First-principles data

PBEsol run on Tl3SbS3 in R3m, +2.25% axial strain along [11-20] at fixed cross-section (remark: without LO-TO splitting) finished: top optical phonon = 304 cm-1; vs experiment: unstrained Tl3SbS3 (R3m): highest zone-centre phonon = 326 cm⁻¹ (powder, 77 K, infrared absorption)
PBEsol run on Al3P2As in P3m1, under uniaxial strain of +0.75% in the [0001] direction finished: mean transverse strain = -0.160 %
PBE run on L12 TiRh3 (remark: without LO-TO splitting) finished: top optical phonon = 217 cm-1
PET-OMat-S (machine-learned potential) run on Ni3S4 in Fd-3m, -1.5% uniaxial strain along [111] finished: volume = 14.9 Å³/atom; vs experiment: unstrained Ni3S4 (Fd-3m): volume = 15.10 Å³/atom (diffraction)
RPBE run on LiLaIn6 in P4/mmm, under uniaxial strain of +2% in the [110] direction finished: density of states within about 0.2 eV of the Fermi level = 0.476 states/eV per atom
PBE run on Mg5ZnSe6 in R3 finished: computed smallest direct gap = 2.273 eV
PBEsol run on KFeSe2 in C2/c, -1.5% biaxial strain in the (001) plane (remark: doubtful: the gap is so narrow that the bands may be inverted) finished: hole mass (harmonic mean over directions) = 0.932 m_e
PBEsol run on Mn3SSe2 in C2/m, (010)-plane biaxial strain: +3% finished: lattice constant a = 6.545 Å, lattice constant b = 10.86 Å, lattice constant c = 3.776 Å, density = 5.355 g/cm³, mean distance to the nearest neighbour = 2.576 Å, shortest distance from S to its first shell of neighbours = 2.521 Å
PBEsol run on Cd3SSeTe in Imm2 finished: hole mass (harmonic mean over directions) = 0.145 m_e
LDA run on half-Heusler ScNiSb finished: computed smallest direct gap = 1.302 eV
GW (G₀W₀@PBE) run on YNbO4 in P21 finished: computed band gap = 3.96 eV; vs experiment: YNbO4 (monoclinic fergusonite, C2/c): band gap = 4.56 eV (powder, 300 K, diffuse reflectance)
AM05 run on PbZnTe2, nanosheet, biaxially strained in plane by +1% (remark: without LO-TO splitting) finished: top optical phonon = 201 cm-1
PBE run on HfPbSi2N4O2 in P1 finished: volume = 14.8 Å³/atom
PET-OMat-S (machine-learned potential) run on CdMnAsCl in R3m (remark: not the ground state) finished: elastic constant C44 = 8.77 GPa, Poisson's ratio (Hill average) = 0.388, longitudinal speed of sound in a polycrystal = 3.208 km/s, transverse speed of sound in a polycrystal = 1.371 km/s, elastic Debye temperature = 152.3 K
LDA run on SrPbTi2O6 in P4/mmm, (001)-plane biaxial strain: -3% (remark: doubtful) finished: mean electron mass = 0.60 m_e
PBE run on ordered Hf0.5Ti0.5O in P-6 finished: lattice constant a = 5.134 Å, lattice constant c = 6.110 Å, density = 9.227 g/cm³, mean distance to the nearest neighbour = 2.100 Å
r2SCAN+D3(BJ) run on PbHgS2 in R3m, at p = 6 GPa (remark: doubtful) finished: shortest distance from S to its first shell of neighbours = 2.684 Å, longest distance from S to its first shell of neighbours = 2.900 Å
PBE run on WSeTe, nanosheet, biaxially strained in plane by +1% finished: lowest optical phonon at the zone centre (negative if imaginary) = 135.4 cm⁻¹
PBEsol run on zinc-blende GaBi finished: volume = 31.7 Å³/atom
AM05 run on C15 ZrV2 in Fd-3m, -1% biaxial strain in the (110) plane finished: density of states within about 0.2 eV of the Fermi level = 1.868 states/eV per atom
PBEsol run on HfSnTe4 in P-4m2 finished: volume = 30.5 Å³/atom
HSEsol run on GeYSb3Te7 in P3m1 finished: computed smallest direct gap = 0.637 eV
PBEsol run on NiFe in R-3m finished: density of states within about 0.2 eV of the Fermi level = 0.894 states/eV per atom, mean Fermi velocity = 3.536 10⁵ m/s, spin polarisation near the Fermi level = -48.29 %, largest spin moment on one atom = 2.433 μB; vs experiment: Fe0.5Ni0.5 (alloy, Fm-3m): ordered moment = 2.6 μB (for Fe, neutron diffraction and magnetometry)
PBE run on ZrTaNbN3 in Amm2, under uniaxial strain of +0.75% in the [100] direction finished: density of states within about 0.4 eV of the Fermi level = 0.323 states/eV per atom
PBEsol run on ScNbO4 in P-4m2 (remark: doubtful) finished: mean electron mass = 0.58 m_e
r2SCAN run on La in Im-3m finished: lattice constant a = 4.256 Å, density = 5.984 g/cm³, mean distance to the nearest neighbour = 3.686 Å, shortest distance from La to another atom = 3.686 Å; vs experiment: a = 4.26 Å (high-temperature phase above 887 °C), density = 5970 kg/m³ (γ, bcc, high-temperature phase, stable above 868 C)
PBE run on In2CO in P3m1 finished: density of states within about 0.2 eV of the Fermi level = 0.194 states/eV per atom, mean Fermi velocity = 4.120 10⁵ m/s, shear modulus (Hill average) = 33.77 GPa, Young's modulus (Hill average) = 90.67 GPa, elastic constant C11 = 152.2 GPa, elastic constant C12 = 94.29 GPa
GW (G₀W₀@PBE) run on TiPtSi in F-43m finished: computed band gap = 1.32 eV
PET-OMat-S (machine-learned potential) run on Fe2PtNi5 in P4/mmm, under uniaxial strain of +0.5% in the [001] direction finished: energy relative to the unstrained cell = 0.129 meV/atom, uniaxial stress, positive in tension = 0.732 GPa
r2SCAN run on tetragonal WSi2 in I4/mmm finished: volume = 13.4 Å³/atom; vs experiment: volume = 13.48 Å³/atom (diffraction)
PBE run on CdIn2SiO6 in P4/mmm finished: density of states within about 0.2 eV of the Fermi level = 0.205 states/eV per atom
PBE+D3(BJ) run on NbWMo2Se8 in Pmm2, +3% biaxial strain in (010), no Poisson relaxation finished: computed band gap = 0.00 eV